| compound | symmetry | case | functional | remark | result | lab value |
|---|---|---|---|---|---|---|
| BeGa2Te4 | I-4, No. 82 | (001) plane strained biaxially by +1% | PET-OMat-S (machine-learned potential) | - | E(ε) − E(0) 1.053 meV atom⁻¹; average in-plane normal stress (+ tensile, − compressive) 0.561 GPa | - |
| TiS2 (titanium disulphide) | C2/m, No. 12 | - | rSCAN | doubtful: it includes the strain energy of another functional's geometry | formation energy per atom -1.35 eV/atom | TiS2 (P-3m1): formation enthalpy -400.8 kJ/mol (298.15 K) |
| Ta2VO6 | P42/mnm | - | DFT (LDA) | not the ground state | total magnetic moment per atom 0.33 μB/atom | - |
| Hf4ZrN4 | I4/m, No. 87 | - | DFT (PBEsol) | without LO-TO splitting | ω_max(Γ) 554 1/cm | - |
| TiRhCu2Ni2 | Imm2, No. 44 | - | optB88-vdW | - | mean density of states in a window of roughly ±0.2 eV centred on EF 0.807 states/eV per atom | - |
| Hg4SnS4Te | R3m | - | r²SCAN+rVV10 | - | formation energy per atom -0.18 eV/atom | - |
| ordered MoReS3.5Te0.5 | Pm, No. 6 | - | rVV10 | without LO-TO splitting | ω_max(Γ) 382 1/cm | - |
| HfPd7 | Fm-3m, No. 225 | at 3 GPa | SevenNet-l3i5 (machine-learned potential) | - | V/N 15.6 Å^3/atom | - |
| C2N2Se | Cmce | at 6 GPa | r²SCAN+rVV10 | - | theoretical band gap 3.13 eV | - |
| SrCu2GeS4 | I-42m, No. 121 | - | MACE-MPA-0 (machine-learned potential) | doubtful: it relaxed to a cell whose proportions differ from the given one's by over 8% | formation energy per atom -0.76 eV/atom | - |
| Ga8B4AsPSb10 | Cm, No. 8 | - | DFT (r2SCAN) | - | mean B-site bond distance (CN = 4) 2.403 Å | - |
| GeBi2Te4 | R-3m, No. 166 | under biaxial strain of +2% in the (10-10) plane, other dimensions fixed | hybrid DFT (HSE06) | - | effective mass of electrons 0.13 m_0 | - |
| wurtzite indium monophosphide | - | - | OFR2 | - | direction-averaged hole mass mh (harmonic mean) 0.178 m_0 | InP (P63mc): hole mass 0.81 m_e (nanostructure, along c, magneto-photoluminescence up to 29 T) |
| VRu2Ga | P42/mmc | - | MS0 | - | formation energy per atom -0.56 eV/atom | - |
| V4Fe7RhSi4 | P-43m | on the lattice of Mn4Fe7RhSi4 | DFT (r2SCAN) | doubtful | mean density of states in a window of roughly ±0.4 eV centred on EF 0.675 states/eV per atom; near-EF spin polarization 50.09 %; maximum spin magnetic moment on a single atom 1.168 μ_B | - |
| ScTi2Fe3 | P4/mmm | - | DFT (PBEsol) | - | mean density of states in a window of roughly ±0.2 eV centred on EF 0.727 states/eV per atom | - |
| CrBr2 | C2/m | - | rVV10 | - | total magnetic moment per atom 0.00 μB/atom | - |
| Ti6O | P-31m | +2% uniaxial strain along [0001], other dimensions held | hybrid DFT (HSE06) | - | mean density of states in a window of roughly ±0.2 eV centred on EF 0.481 states/eV per atom | - |
| PdNb2S6 | - | free-standing 2D crystal | DFT (LDA) | - | E_vac − EF 5.91 eV | - |
| Mn3Cu3Se8 | R-3m | spins up-up-down | hybrid DFT (HSE06) | - | theoretical band gap 0.00 eV | - |
| SrB6 (strontium boride) | Pm-3m, No. 221 | - | AM05 | - | V/N 10.4 Å^3/atom | - |
| Pu2InGe | P4/mmm, No. 123 | - | PET-OMat-S (machine-learned potential) | not the ground state | V/N 23.5 Å^3/atom | - |
| FeZnPb2O6 | R3, No. 146 | uniaxial [0001] strain of +3%, laterally clamped | DFT (r2SCAN) | - | total magnetic moment per atom 0.41 μB/atom | - |
| In2Pb3S3Te3 | R3m, No. 160 | - | r²SCAN+rVV10 | - | formation energy per atom -0.49 eV/atom | - |